Computed values

* Hf15SiO32 in No. 1: r²SCAN volume 11.4 Å³ per atom
* Zn2SnS4 in No. 121: HSE06 volume 23.0 Å³ per atom
* Ba4PtO6 in R-3c: r²SCAN volume 17.5 Å³ per atom; vs lab value: volume = 17.26 Å³/atom (diffraction)
* LaVN3 in C2/m: r²SCAN volume 13.4 Å³ per atom
* Li2Sn2S3 in No. 12: r2SCAN+rVV10 volume 24.4 Å³ per atom
* YCo2B2C in No. 139: PBEsol volume 10.4 Å³ per atom
* Sc7Ga2Te2 in Imm2: PBEsol volume 22.0 Å³ per atom
* Bi14WO24 in No. 1: HSE06 volume 17.5 Å³ per atom
* InAsSe in No. 62: rev-vdW-DF2 volume 27.0 Å³ per atom
* AgBSe2 in I-42d: r²SCAN volume 19.1 Å³ per atom
* ZnGeAsP in No. 24: r²SCAN volume 21.2 Å³ per atom
* LaPdBi in No. 216: r²SCAN volume 27.7 Å³ per atom